Formula  Space group  Functional  Remark  Result  expt.
cubic perovskite cesium calcium hydride  -  G0W0 with the Bethe-Salpeter equation (from r2SCAN)  -  theoretical optical gap by G0W0 and the Bethe-Salpeter equation 5.29 eV; energy of the lowest direct exciton by G0W0 and the Bethe-Salpeter equation 5.29 eV; theoretical binding energy of the exciton that the optical gap counts 0.61 eV  -
AgAl3S5  P1  G0W0 with the Bethe-Salpeter equation (from r2SCAN)  estimated for the indirect exciton, with the direct one at 4.12 eV  theoretical optical gap by G0W0 and the Bethe-Salpeter equation 4.00 eV  -
CdInAsS  R3m  G0W0 with the Wannier-Mott model (from r2SCAN)  with the Wannier-Mott model standing in for that equation  theoretical optical gap by G0W0 and the Bethe-Salpeter equation 0.95 eV  -
Sc₂BaO₄  C2/c  G0W0 with the Bethe-Salpeter equation (from r2SCAN)  -  theoretical optical gap by G0W0 and the Bethe-Salpeter equation 5.74 eV; energy of the lowest direct exciton by G0W0 and the Bethe-Salpeter equation 5.74 eV; theoretical binding energy of the exciton that the optical gap counts 0.69 eV  -
MgY₂GeO₆  P2₁/c  G0W0 with the Bethe-Salpeter equation (from r2SCAN)  -  theoretical optical gap by G0W0 and the Bethe-Salpeter equation 7.01 eV; energy of the lowest direct exciton by G0W0 and the Bethe-Salpeter equation 7.01 eV; theoretical binding energy of the exciton that the optical gap counts 0.46 eV  -
MgAl2ZrN4  I-4  G0W0 with the Bethe-Salpeter equation (from r2SCAN)  -  theoretical optical gap by G0W0 and the Bethe-Salpeter equation 4.38 eV; energy of the lowest direct exciton by G0W0 and the Bethe-Salpeter equation 4.47 eV; theoretical binding energy of the exciton that the optical gap counts 0.35 eV  -
lithium aluminum sulfate  C2/m  G0W0 with the Bethe-Salpeter equation (from r2SCAN)  estimated for the indirect exciton, with the direct one at 8.77 eV  theoretical optical gap by G0W0 and the Bethe-Salpeter equation 8.52 eV  -
Ca₂PCl  R3̄m  G0W0 with the Bethe-Salpeter equation (from r2SCAN)  -  theoretical optical gap by G0W0 and the Bethe-Salpeter equation 2.55 eV; energy of the lowest direct exciton by G0W0 and the Bethe-Salpeter equation 2.60 eV; theoretical binding energy of the exciton that the optical gap counts 0.41 eV  -
orthorhombic lithium thiogallate  -  G0W0 with the Wannier-Mott model (from r2SCAN)  with the binding by the Wannier-Mott model  theoretical optical gap by G0W0 and the Bethe-Salpeter equation 4.75 eV  optical gap 4.02 eV (at 80 K, from a Tauc plot of absorption, on a single crystal)
InCdCl₃  Pnma  G0W0 with the Bethe-Salpeter equation (from r2SCAN)  estimated for the indirect exciton, with the direct one at 3.84 eV  theoretical optical gap by G0W0 and the Bethe-Salpeter equation 3.63 eV  -
CsMgPO4  P21/c  G0W0 with the Bethe-Salpeter equation (from r2SCAN)  -  theoretical optical gap by G0W0 and the Bethe-Salpeter equation 7.14 eV; energy of the lowest direct exciton by G0W0 and the Bethe-Salpeter equation 7.21 eV; theoretical binding energy of the exciton that the optical gap counts 1.00 eV  -
CaGeP₂O₈  C2/c  G0W0 with the Bethe-Salpeter equation (from r2SCAN)  estimated for the indirect exciton, with the direct one at 7.04 eV  theoretical optical gap by G0W0 and the Bethe-Salpeter equation 6.81 eV  -
SrBaH₃Cl  P3m1  G0W0 with the Bethe-Salpeter equation (from r2SCAN)  estimated for the indirect exciton, with the direct one at 3.89 eV  theoretical optical gap by G0W0 and the Bethe-Salpeter equation 3.71 eV  -
K2CaP4O12  I-4  G0W0 with the Bethe-Salpeter equation (from r2SCAN)  estimated for the indirect exciton, with the direct one at 8.46 eV  theoretical optical gap by G0W0 and the Bethe-Salpeter equation 8.32 eV  -
MgSrCs₂H₆  Fm3̄m  G0W0 with the Bethe-Salpeter equation (from r2SCAN)  estimated for the indirect exciton, with the direct one at 5.06 eV  theoretical optical gap by G0W0 and the Bethe-Salpeter equation 4.72 eV  -
MgBaNH  P4/nmm  G0W0 with the Bethe-Salpeter equation (from r2SCAN)  -  theoretical optical gap by G0W0 and the Bethe-Salpeter equation 2.90 eV; energy of the lowest direct exciton by G0W0 and the Bethe-Salpeter equation 2.94 eV; theoretical binding energy of the exciton that the optical gap counts 0.31 eV  -